Simulation summary

NdYbHf2Si8C3N11 [P1] by DFT-r2SCAN (remark: 4f moments left out) → net spin moment 0.00 μ_B/atom
Ga2OF4 [P-1] by DFT-r2SCAN → net spin moment 0.00 μ_B/atom
RuOsTe2S2 [Pc] by optB86b-vdW → net spin moment 0.00 μ_B/atom
InVO4 [Cmcm] by r²SCAN+U → net spin moment 0.00 μ_B/atom
Ag3Hg2In [P2/c] by DFT-r2SCAN → net spin moment 0.00 μ_B/atom
Y2Rh [I4/mmm] by DFT-r2SCAN (remark: the magnetic order is undecided) → net spin moment 0.07 μ_B/atom
BaSr3Cu2O6 [Pmm2] by DFT-r2SCAN → net spin moment 0.00 μ_B/atom
ZnZr6S4 [Cmcm] by DFT-r2SCAN → net spin moment 0.00 μ_B/atom
CsCoGe2O6 [P-31m] by r²SCAN+U → net spin moment 0.00 μ_B/atom
Mg2ZnV2O8 [Cmce] by DFT-HSE06 → net spin moment 0.00 μ_B/atom
Zr2TaNb6Pb [P4/mmm] by DFT-PBEsol → net spin moment 0.00 μ_B/atom
Cs2Te2S [P2_1] by r²SCAN+rVV10 → net spin moment 0.00 μ_B/atom
Ag2MgSiO4 [I-4] by DFT-r2SCAN → net spin moment 0.00 μ_B/atom
Mo2TcGe [P42/mmc] by DFT-PBEsol → net spin moment 0.00 μ_B/atom
CdMn3Sb4O14 [P3_121] by r²SCAN+U (remark: the magnetic order is undecided) → net spin moment 0.23 μ_B/atom
BaLaY3Si3O13 [P6_3] by DFT-r2SCAN → net spin moment 0.00 μ_B/atom
Tb4HfAl15 [R-3m] by DFT-r2SCAN (remark: 4f moments left out) → net spin moment 0.00 μ_B/atom
Mo2Si2O7 [C2/m] by r²SCANh → net spin moment 0.00 μ_B/atom
Nb5NiAl2 [I4/mcm] by DFT-PBEsol → net spin moment 0.00 μ_B/atom
LaNb2O6 [Pmma] by DFT-r2SCAN (remark: the magnetic order is undecided) → net spin moment 0.05 μ_B/atom
Cu6Be6Zn [I4/mmm] by DFT-r2SCAN → net spin moment 0.00 μ_B/atom
CdSb-type ZnAs by DFT-r2SCAN → net spin moment 0.00 μ_B/atom
Sr2CaAs2 [I-42d] by r²SCAN+rVV10 → net spin moment 0.00 μ_B/atom
AgSe [Pa-3] by DFT-r2SCAN → net spin moment 0.00 μ_B/atom
ScSiB [P-6m2] by r²SCAN+rVV10 → net spin moment 0.00 μ_B/atom
Ba12CoHf10TaO36 [R3m] by r²SCAN+rVV10 → net spin moment 0.00 μ_B/atom
BaCuAs2O7 [P2_1/c] by r²SCAN+U → net spin moment 0.00 μ_B/atom
PtAuInBi [P2_1/m] by DFT-r2SCAN → net spin moment 0.00 μ_B/atom
GaAlSi2As2 [Pmn2_1] by r²SCAN+rVV10 → net spin moment 0.00 μ_B/atom
L10 FePd by DFT-r2SCAN → net spin moment 1.75 μ_B/atom; vs lab value: Fe0.5Pd0.5 (alloy, Fm-3m): saturation moment per atom = 1.604 μB
CdZn2Se3 [Cmc2_1] by r²SCAN+rVV10 → net spin moment 0.00 μ_B/atom
Ge4Mo3N9 [R3m] by DFT-r2SCAN → net spin moment 0.00 μ_B/atom